Simulation summary

Formula; Space group; Functional; Result; lab value
CaCo2In5; Immm; r2SCAN; largest spin moment within a sphere 1.51 μB; -
SrMn₂AsN₂; No. 2; r2SCAN; largest spin moment within a sphere 2.63 μB; -
FrMn(O₂)Cl₃; No. 54; r²SCAN+U+rVV10; "largest spin moment within a sphere 3.68 μB; best other order less best altermagnet -0.6 meV per magnetic atom"; -
Cr(O₂)F₂; No. 12; r²SCAN+rVV10; largest spin moment within a sphere 2.31 μB; -
cerium phosphide (CeP); No. 65; r2SCAN; largest spin moment within a sphere 0.97 μB; CeP (Fm-3m): ordered moment = 0.8 μB (for Ce)
FeVSe₃; No. 4; r²SCAN+rVV10; "largest spin moment within a sphere 3.27 μB; best other order less best altermagnet -94 meV per magnetic atom"; -
Ag3Hf2F14; P-1; r2SCAN; largest spin moment within a sphere 0.62 μB; -